First-principles data

GaPO4 (I-4) (+1.5% uniaxial strain along [110]) was studied in LDA, where its volume per atom equals 14.6 Å3/atom. Measurements on unstrained GaPO4 (P3121) find a volume of 12.60 Å³/atom (173 K, diffraction). ordered K0.5Li0.5F (No. 166) was studied in r2SCAN+D4+SOC, where its volume per atom equals 20.0 Å3/atom. IrPt2 (No. 164) was studied in PBEsol, where its volume per atom equals 14.7 Å3/atom. Zr3TaSi4Te4 (No. 107) was studied in r2SCAN+D3(BJ), where its volume per atom equals 22.0 Å3/atom. Mo2Al (No. 164) was studied in LDA, where its volume per atom equals 14.8 Å3/atom. Within rSCAN, K5PS (No. 123) is found to have a volume per atom of 31.9 Å3/atom. Within PET-OMAD-S (machine-learned potential), Al2GaSb3 (No. 146) is found to have a volume per atom of 28.9 Å3/atom. CsK2H2F (No. 71) was studied in LDA, where its volume per atom equals 22.4 Å3/atom. Within LDA, InAl2As3 (No. 44) is found to have a volume per atom of 23.9 Å3/atom. PtSi4C4Sn (P3m1) was studied in LDA, where its volume per atom equals 12.4 Å3/atom. Al4GaN5 (Immm) (-3.6% biaxial strain in the (001) plane) was studied in r2SCAN+D4, where its volume per atom equals 7.9 Å3/atom. Within PBEsol, La6MnZnN2 (No. 139) (-1.2% biaxial strain in the (110) plane) is found to have a volume per atom of 22.9 Å3/atom.